First-principles data

Tl5Nb2S4Br9 (Immm) by r2SCAN+rVV10 => elastic shear modulus 10 GPa, elastic modulus 25 GPa
Ba2Mg2CuP3 (P63/mmc) by r2SCAN+rVV10 => elastic shear modulus 41 GPa, elastic modulus 100 GPa
TaNiAl (Amm2, no. 38) by r2SCAN meta-GGA => elastic shear modulus 115 GPa, elastic modulus 287 GPa
Zr2Ni2Pd (P4/mbm, no. 127) by r2SCAN meta-GGA => elastic shear modulus 59 GPa, elastic modulus 157 GPa
Nb2O5 (Pmmn, no. 59) by r2SCAN meta-GGA => elastic shear modulus 56 GPa, elastic modulus 150 GPa [measured: Nb2O5 (P2/m): shear modulus = 58.5 GPa (polycrystal, 295 K, sonic resonance); Nb2O5 (phase not stated): Young's modulus = 180 GPa (298 K)]
rock-salt ScBi (Fm-3m, no. 225) by r2SCAN meta-GGA => elastic shear modulus 36 GPa, elastic modulus 92 GPa
Cs2CeO3 (Cmc21, no. 36) by r2SCAN meta-GGA => elastic shear modulus 14 GPa, elastic modulus 37 GPa
CrAl7 (Cmmm) by r2SCAN meta-GGA => elastic shear modulus 56 GPa, elastic modulus 141 GPa
AgIn3As2S2 (P-4m2, no. 115) by r2SCAN+rVV10 => elastic shear modulus 19 GPa, elastic modulus 53 GPa
ordered ScSe0.75S0.25 (Cmmm, no. 65) by r2SCAN meta-GGA => elastic shear modulus 47 GPa, elastic modulus 121 GPa
SrPtAs (P213, no. 198) by r2SCAN+rVV10 => elastic shear modulus 26 GPa, elastic modulus 70 GPa
Pt5Ag7 (P-3m1, no. 164) by r2SCAN+D4 => elastic shear modulus 57 GPa, elastic modulus 153 GPa
Ca2AgSi3 (Fmmm, no. 69) by r2SCAN meta-GGA => elastic shear modulus 49 GPa, elastic modulus 119 GPa
ordered Zr0.5Ti0.5N (P4/mmm, no. 123) by r2SCAN meta-GGA => elastic shear modulus 174 GPa, elastic modulus 429 GPa
LuHf4N5 (I4/m, no. 87) by r2SCAN meta-GGA => elastic shear modulus 175 GPa, elastic modulus 429 GPa
Ag2CuFeO4 (P2/m, no. 10) by r2SCAN+U => elastic shear modulus 40 GPa, elastic modulus 110 GPa
Zr3Ni3Sb4 (I-43d, no. 220) by GGA-PBEsol => elastic shear modulus 74 GPa, elastic modulus 187 GPa
δ′-LiAl3 (Pm-3m) by r2SCAN meta-GGA => elastic shear modulus 50 GPa, elastic modulus 121 GPa
tetragonal LiYF4 by r2SCAN meta-GGA => elastic shear modulus 34 GPa, elastic modulus 90 GPa [measured: shear modulus = 32 GPa, Young's modulus = 75 GPa (tetragonal, single crystal, 300 K)]
La7Rh3 (P63mc, no. 186) by GGA-PBEsol => elastic shear modulus 17 GPa, elastic modulus 46 GPa
MnZr2Se4 (C2/m, no. 12) by r2SCAN meta-GGA => elastic shear modulus 38 GPa, elastic modulus 96 GPa
TcAlSi (I4mm, no. 107) by r2SCAN+rVV10 => elastic shear modulus 171 GPa, elastic modulus 402 GPa
Ag5In2Cl12 (P-1, no. 2) by r2SCAN meta-GGA => elastic shear modulus 7 GPa, elastic modulus 19 GPa
YCd4 (I4/m, no. 87) by r2SCAN+rVV10 => elastic shear modulus 15 GPa, elastic modulus 42 GPa